GFN1-xTB (tight binding) run on Ga3Al3As5Sb (P3m1, #156) (remark: without LO-TO splitting) finished: highest Γ-point phonon frequency = 394 cm-1
GGA-PBEsol run on W2Mo (P-3m1, #164), +0.75% biaxial strain in the (0001) plane (remark: without LO-TO splitting) finished: highest Γ-point phonon frequency = 224 cm-1
GGA-PBEsol run on Ni4Al3Sn (Im-3m) (remark: without LO-TO splitting) finished: highest Γ-point phonon frequency = 318 cm-1
GGA-PBEsol run on AlCu (R-3m), +2.4% uniaxial strain along [0001], other dimensions held (remark: without LO-TO splitting) finished: highest Γ-point phonon frequency = 281 cm-1
LDA run on GeSnC2 (P-6m2, #187) (remark: without LO-TO splitting) finished: highest Γ-point phonon frequency = 867 cm-1
SevenNet-l3i5+D3(BJ) (machine-learned potential) run on Cd2SSe (R3m), -3% biaxial strain in the (0001) plane, other dimensions held (remark: without LO-TO splitting) finished: highest Γ-point phonon frequency = 284 cm-1
GGA-PBEsol run on K4PBr (R-3m) (remark: without LO-TO splitting) finished: highest Γ-point phonon frequency = 217 cm-1
MACE-MPA-0 (machine-learned potential) run on lead metatantalate (R3, #146) (remark: without LO-TO splitting) finished: highest Γ-point phonon frequency = 879 cm-1
Tersoff (force field) run on SiGe (Ama2, #40), +3% shear strain between [001] and [010] (remark: without LO-TO splitting) finished: highest Γ-point phonon frequency = 502 cm-1; vs measured: Si0.5Ge0.5 (diamond-type random alloy, Fd-3m): highest zone-centre phonon = 490 cm⁻¹ (film, 300 K, Raman scattering)
rev-vdW-DF2 run on SnGeS2Se2 (P2/m, #10) (remark: without LO-TO splitting) finished: highest Γ-point phonon frequency = 307 cm-1
LDA run on Ac2ZnSn (Fm-3m, #225) (remark: without LO-TO splitting) finished: highest Γ-point phonon frequency = 117 cm-1
PET-MAD-S 1.6 (machine-learned potential) run on HfZr4CN4 (R3m) (remark: without LO-TO splitting) finished: highest Γ-point phonon frequency = 551 cm-1